Computed values

Experimentally, SiC (cubic, F-43m) has a smallest direct gap of 6.0 eV (300 K). With GW (G₀W₀@PBE), we obtain for 4H-carborundum (P6₃mc, hexagonal) a calculated smallest direct gap of 4.328 eV.

With PBE0@PBE, we obtain for AgZnF₃ (Cmcm, orthorhombic) (at 16 GPa) a calculated smallest direct gap of 4.272 eV.

Calculations on BaSrZr2O6 (P4/mmm) (at 2 GPa) with WC yield a calculated smallest direct gap of 3.450 eV.

With HSE06, we obtain for ordered PbS₀.₇₅Se₀.₂₅ (R-3m, rhombohedral) a calculated smallest direct gap of 0.691 eV.

As measured, MgTe (F-43m) has a band gap of 3.5 eV (quoted in the Experimental column of Table 1). Calculations on zinc blende magnesium telluride with PBEsol yield a calculated smallest direct gap of 2.345 eV.

With HSE06@PBE, we obtain for GeSi₂ (Cm, monoclinic) a calculated smallest direct gap of 1.185 eV.

Calculations on Li2CS3 (C2/m) with r2SCAN yield a calculated smallest direct gap of 1.053 eV.

Experimentally, BN (hexagonal (h-BN), P63/mmc) has a smallest direct gap of 6.4 eV (film, 300 K, photocurrent spectroscopy). With non-SCC DFTB+LJ (tight binding), we obtain for hexagonal boron nitride (-2.4% axial strain along [0001] at fixed cross-section) a calculated smallest direct gap of 3.294 eV.

With PBE0+D3(BJ), we obtain for ordered BaZr₀.₅Ti₀.₅O₃ (Fm-3m, cubic) (uniaxial strain ε = +1.5% along [110]) a calculated smallest direct gap of 4.584 eV.

Experimentally, unstrained Nb2O5 (orthorhombic, Pbam) has a band gap of 3.5 eV. Calculations on Nb₂O₅ (niobia) (Pmm2, orthorhombic) ((010)-plane biaxial strain: +1%) with HSE06@PBE yield a calculated smallest direct gap of 3.951 eV.

When unstrained SrTiO3 (Pm-3m) is measured, the smallest direct gap is 3.74 eV (photoelectrolysis quantum efficiency). With GW (G₀W₀@PBE), we obtain for cubic perovskite strontium titanium oxide (uniaxial strain ε = +3% along [001]) a calculated smallest direct gap of 3.513 eV.

As measured, SrO (Fm-3m) has a smallest direct gap of 5.79 eV (at X, at an unstated temperature, by optical measurements, on a single crystal). With GW (G₀W₀@PBE), we obtain for B1 strontia a calculated smallest direct gap of 5.061 eV.

In experiments on SnO2 (P42/mnm), the band gap is 3.6 eV (0 K). With PBE0, we obtain for rutile stannic oxide (P4₂/mnm, tetragonal) a calculated smallest direct gap of 3.459 eV.

Experiment gives unstrained GaAs (F-43m) a band gap of 1.42 eV (298 K, direct). Calculations on zinc blende gallium(III) arsenide (uniaxial strain ε = +0.8% along [110]) with PBE+D3(BJ) yield a calculated smallest direct gap of 0.336 eV.

With PBEsol, we obtain for ScAuSn (F-43m, cubic) (at the lattice parameters of LuAuSn) (remark: doubtful: the gap is so narrow that the bands may be crossed or inverted) a calculated smallest direct gap of 1.200 eV.

Calculations on HfZr3O8 (P-4m2) (+2.25% biaxial strain in the (100) plane) with GW (G₀W₀@PBEsol) yield a calculated smallest direct gap of 5.747 eV.

With HSE06, we obtain for ordered Mg₀.₄Cd₀.₂Zn₀.₄O (R3m, rhombohedral) (+3% axial strain along [0001] at fixed cross-section) a calculated smallest direct gap of 1.997 eV.

With HSE06, we obtain for ordered Hf₀.₅Ti₀.₅O₂ (P4/nbm, tetragonal) a calculated smallest direct gap of 4.706 eV.

With PBE+D3(BJ), we obtain for a two-dimensional (2D) nanosheet of SrBrI a calculated smallest direct gap of 4.491 eV.

With GFN1-xTB (tight binding), we obtain for ordered ZrSe₁.₅S₀.₅ (Cm, monoclinic) ((100)-plane biaxial strain: +1%) (remark: doubtful: it relaxed to a cell whose proportions differ from the given one's by over 8%) a calculated smallest direct gap of 0.079 eV.

Calculations on a two-dimensional (2D) nanosheet of PdPtSe₂S₂ with SCAN yield a calculated smallest direct gap of 1.653 eV.

Calculations on CdPbO₂ (P4mm, tetragonal) with rVV10 (remark: doubtful: the gap is so narrow that the bands may be crossed or inverted) yield a calculated smallest direct gap of 0.235 eV.

Measurements on PbS (rocksalt, Fm-3m) find a smallest direct gap of 0.41 eV (300 K). Calculations on PbS (lead sulphide) (P6₃mc, hexagonal) with LDA yield a calculated smallest direct gap of 0.575 eV.

Measurements on unstrained AlSb (F-43m) find a smallest direct gap of 2.22 eV. With HSE06, we obtain for cubic aluminium antimonide (uniaxial strain ε = -0.8% along [110]) a calculated smallest direct gap of 2.362 eV.

Calculations on SrMg₂Bi₂ (P-3m1, trigonal) with WC yield a calculated smallest direct gap of 0.527 eV.

With PBEsol, we obtain for SnSi₂Ge₃ (Cc, monoclinic) ((001)-plane biaxial strain: +0.75%) a calculated smallest direct gap of 0.259 eV.

With HSEsol, we obtain for Zn₃S₂Te (P3m1, trigonal) ((0001)-plane biaxial strain: -1%) a calculated smallest direct gap of 1.208 eV.

With HSE06, we obtain for a two-dimensional (2D) nanosheet of GeNBr (at the lattice parameters of TiNBr) a calculated smallest direct gap of 2.446 eV.

With HSE06@PBE, we obtain for Al₄As₃PO₁₆ (I-4, tetragonal) (uniaxial strain ε = -1.5% along [001]) a calculated smallest direct gap of 6.329 eV.

With HSE06@PBE, we obtain for ordered Ge₁.₅Si₁.₅N₄ (R3, rhombohedral) ((0001)-plane biaxial strain: -2.4%) a calculated smallest direct gap of 4.810 eV.

Calculations on GaAl2AsSb2 (Imm2) (at 1.5 GPa) with HSE06@PBE yield a calculated smallest direct gap of 1.308 eV.

With PBE+D3, we obtain for AlAsO₄ (aluminium arsenate) (I-4, tetragonal) (uniaxial strain ε = -2% along [001]) a calculated smallest direct gap of 4.600 eV.